We ran r2SCAN on Ba2BiPaO6 (R-3, rhombohedral) and found that its volume per atom is 17.5 A^3/atom.

When YBr2 (I4/mmm) is calculated with r2SCAN+rVV10, the volume per atom is 26.5 A^3/atom.

When HfSe2S (P21/m, monoclinic) is calculated with HSE06+D3, the volume per atom is 21.1 A^3/atom.

When Cs2Si2Se5 (C2/c, monoclinic) is calculated with r2SCAN+rVV10, the volume per atom is 33.0 A^3/atom.

When MgGeO3 (Ibca, orthorhombic) is calculated with r2SCAN, the volume per atom is 9.9 A^3/atom. In experiments on MgGeO3 (C2/c), the volume is 10.88 Å³/atom (293 K, diffraction).

We ran r2SCAN on RbAu (Cmcm) and found that its volume per atom is 36.0 A^3/atom. Measurements on RbAu (Pm-3m) find a volume of 34.41 Å³/atom (293 K, diffraction).

When Cd(OH)2 (P21, monoclinic) is calculated with rev-vdW-DF2, the volume per atom is 9.6 A^3/atom. In the lab, Cd(OH)2 (Cm) shows a volume of 9.85 Å³/atom (diffraction).

When SrZnSi2 (Cmcm, orthorhombic) is calculated with r2SCAN+rVV10, the volume per atom is 20.2 A^3/atom.

When LiTcN2 (P63/mmc) is calculated with r2SCAN, the volume per atom is 9.0 A^3/atom.

We ran r2SCAN on Mg3Hg4Pb (Im-3m) and found that its volume per atom is 22.8 A^3/atom.

We ran r2SCAN on SbS2 (R-3m) and found that its volume per atom is 24.1 A^3/atom.

When half-Heusler ZrRuSb is calculated with r2SCAN, the volume per atom is 21.0 A^3/atom.

When NaBaSb (P63/mmc, hexagonal) is calculated with PBE, the volume per atom is 35.5 A^3/atom.

When IrPd3Pt4P (Cmcm, orthorhombic) is calculated with PBEsol, the volume per atom is 14.5 A^3/atom.

We ran r2SCAN+rVV10 on Li2Ti2CO2 (R-3m, rhombohedral) and found that its volume per atom is 9.0 A^3/atom.

When La3GaO6 (Cmc21) is calculated with HSE06, the volume per atom is 15.7 A^3/atom.